Simulation summary

1. C2Cl16Si6 in P-1, under an applied pressure of 3 GPa: rVV10 (remark: without LO-TO splitting) highest phonon wavenumber at q = 0 (without LO–TO splitting) 856 1/cm
2. Zr2FeCo2 in Immm: EAM (force field) (remark: without LO-TO splitting) highest phonon wavenumber at q = 0 (without LO–TO splitting) 359 1/cm
3. Mg2HgZn2Se5 in R3m: SevenNet-l3i5 (machine-learned potential) (remark: without LO-TO splitting) highest phonon wavenumber at q = 0 (without LO–TO splitting) 298 1/cm
4. SnVS2Se2 in P-3m1: DFT-LDA (remark: without LO-TO splitting) highest phonon wavenumber at q = 0 (without LO–TO splitting) 369 1/cm
5. C2H9N5S7 in P-1: rVV10 (remark: without LO-TO splitting) highest phonon wavenumber at q = 0 (without LO–TO splitting) 3395 1/cm
6. Cs6H4ClF in C2/m: r²SCAN+D3(BJ) (remark: without LO-TO splitting) highest phonon wavenumber at q = 0 (without LO–TO splitting) 710 1/cm
7. Ag2CuBi3 in P3m1: PET-MAD-S 1.6 (machine-learned potential) (remark: doubtful: it relaxed to a cell whose proportions differ from the given one's by over 8%; without LO-TO splitting) highest phonon wavenumber at q = 0 (without LO–TO splitting) 193 1/cm
8. Cs4HgP2 in R-3m: PET-OMAD-S (machine-learned potential) (remark: without LO-TO splitting) highest phonon wavenumber at q = 0 (without LO–TO splitting) 322 1/cm
9. SiO2 in Ia-3d, (111) in-plane biaxial strain of +1.5%: DFT (PBEsol) (remark: without LO-TO splitting) highest phonon wavenumber at q = 0 (without LO–TO splitting) 1181 1/cm [expt.: unstrained SiO2 (P42/mnm): highest zone-centre phonon = 966.2 cm⁻¹ (Raman)]
10. Sc3RhIr2Ge3 in Amm2: SevenNet-l3i5 (machine-learned potential) (remark: without LO-TO splitting) highest phonon wavenumber at q = 0 (without LO–TO splitting) 258 1/cm
11. WFe3 in P4/mmm: MACE-MPA-0 (machine-learned potential) (remark: without LO-TO splitting) highest phonon wavenumber at q = 0 (without LO–TO splitting) 222 1/cm
12. BaNiBr6 in R-3m: PET-OMAD-S (machine-learned potential) (remark: without LO-TO splitting) highest phonon wavenumber at q = 0 (without LO–TO splitting) 262 1/cm